Computed values

[r2SCAN] Y2Sc2AlN5 [R3m, #160]: calculated band gap = 0.5 eV
[HSE03] PbFe2TiO6 [R3, #146], on the lattice of PbFe2SnO6: calculated smallest direct gap = 2.383 eV, largest spin moment on one atom = 4.147 μB
[EAM (force field)] Au7Cu3 [C2, #5], +1.5% biaxial strain in the (100) plane: energy relative to the unstrained cell = 2.856 meV/atom, mean in-plane stress, positive in tension = 2.018 GPa
[HSE06] ordered PbS0.5Se0.5 [P-4m2, #115]: calculated smallest direct gap = 1.517 eV; vs experiment: PbS0.5Se0.5 (alloy, Fm-3m): band gap 0.33 eV (300 K)
[PBE] alpha-Sn, at 4 GPa: volume = 34 Å³/atom; vs experiment: Sn (Fd-3m) at ambient pressure: volume 34.19 Å³/atom (diffraction)
[rSCAN] CsSrBr3 [Cm, #8] (remark: doubtful): hole mass (harmonic mean over directions) = 1.685 m_e
[LDA] Pb2Sn2TeSSe2 [P4/mmm, #123], +0.75% biaxial strain in the (100) plane: volume = 27 Å³/atom
[r2SCAN+rVV10] BiSb2Se3 [P3m1, #156], on the lattice of BiSb2Te3 (remark: doubtful): density of states within about 0.4 eV of the Fermi level = 0.119 states/eV per atom
[MACE-MPA-0 (machine-learned potential)] high quartz (SiO2), +3% biaxial strain in the (10-10) plane: volume = 14 Å³/atom; vs experiment: unstrained SiO2 (P6222): volume 13.23 Å³/atom (diffraction)
[PBEsol] Si2CN4 [Aea2, #41], -2.4% biaxial strain in the (001) plane: volume = 13 Å³/atom
[vdW-DF] RbK2Mn2F7 [I4/mmm, #139], +1.5% biaxial strain in the (001) plane, other dimensions held (remark: not the ground state): mean electron mass = 3.14 m_e
[PBEsol] Ta2Mo2CN3 [C2/m, #12]: density of states within about 0.2 eV of the Fermi level = 0.221 states/eV per atom